First-principles data

Compound, Symmetry, System, lab value, Method, Remark, Calculated band gap [eV]
CoAsS4, "C2/m, #12", -, -, DFT-HSE06, -, 0.7
KClF6, "R-3, #148", "+2.25% uniaxial strain along [11-20], other dimensions held", -, DFT-HSE06, -, 4.4
Ta3NbN4, P-6m2, -, -, SCAN, -, 0.0
GaAl2N3, Immm, "+1.5% biaxial strain in the (010) plane, other dimensions held", "GaAl2N3 (alloy, P63mc): band gap 4.87 eV (film, optical transmittance and reflectance)", evGW0@r2SCAN, -, 4.3
BaCaSi4, C2221, -, -, DFT-HSE06, -, 0.0
PdIn2ClBr3, "Amm2, #38", -, -, r2SCAN+SOC, -, 0.2
PtZrHfSe6, "P3m1, #156", -0.5% biaxial strain in the (0001) plane, -, sX-LDA, doubtful: the gap is so narrow that the bands may be crossed or inverted, 0.1
Ag3Pd4, "I4/mmm, #139", on the lattice of Au4Ag3, -, r2SCAN+SOC, -, 0.0